{"compound": "orthorhombic RbAuSe", "space_group": "Cmcm", "measured": "volume 31.76 Å³/atom (diffraction)", "method": "optB88-vdW", "volume [Å³ per atom]": 32.7}
{"compound": "tetragonal TiNbMoSi₅", "space_group": "P4/mmm", "method": "PET-OMat-S (machine-learned potential)", "remark": "doubtful: it relaxed to a cell whose proportions differ from the given one's by over 8%", "lowest optical phonon at the zone centre (negative if imaginary) [cm⁻¹]": -69.64}
{"compound": "rhombohedral KBaSrO₆I", "space_group": "R3", "method": "r²SCAN", "bulk modulus [GPa]": 47}
{"compound": "NaInCl4", "space_group": "I-4", "method": "r²SCAN", "remark": "without LO-TO splitting", "top optical phonon [cm⁻¹]": 322}
{"compound": "cubic TaRhNi₄", "space_group": "F4̄3m", "system": "+0.75% biaxial strain in the (001) plane", "method": "BLYP", "density of states within about 0.2 eV of the Fermi level [states/eV per atom]": 1.237, "energy relative to the unstrained cell [meV/atom]": 1.417, "mean in-plane stress, positive in tension [GPa]": 2.340}
{"compound": "Rb2Ga2SiGe", "space_group": "P-6m2", "system": "+3% biaxial strain in the (0001) plane, other dimensions held", "method": "BEEF-vdW", "energy relative to the unstrained cell [meV/atom]": 15.07, "mean in-plane stress, positive in tension [GPa]": 2.253}
{"compound": "Cu3Au-type Pt₃Ni", "system": "+6.75% shear strain between [110] and [001]", "method": "HSE06", "density of states within about 0.2 eV of the Fermi level [states/eV per atom]": 0.575, "spin polarisation near the Fermi level [%]": -0.71, "largest spin moment on one atom [μB]": 1.492, "shear stress [GPa]": 7.190}
{"compound": "monoclinic silica (SiO₂)", "space_group": "C2", "system": "-2.4% biaxial strain in the (010) plane", "method": "Tersoff (force field)", "lowest optical phonon at the zone centre (negative if imaginary) [cm⁻¹]": 59.09}
{"compound": "hexagonal Ti₂RhPtGa₂", "space_group": "P6̄m2", "system": "+2.4% biaxial strain in the (0001) plane", "method": "r²SCAN", "remark": "without LO-TO splitting", "top optical phonon [cm⁻¹]": 305}
{"compound": "monoclinic Mg₄BiPN₆", "space_group": "Cm", "method": "PET-OMat-S+D3(BJ) (machine-learned potential)", "energy of formation [eV per atom]": -0.63}
{"compound": "rhombohedral barium bismuthate", "space_group": "R3̄", "system": "+1.5% biaxial strain in the (11-20) plane", "method": "PBEsol", "remark": "doubtful: the gap is so narrow that the bands may be crossed or inverted", "calculated smallest direct gap [eV]": 0.936}
{"compound": "orthorhombic MgNi₂P₂", "space_group": "Fmmm", "method": "HSE06", "volume [Å³ per atom]": 13.1}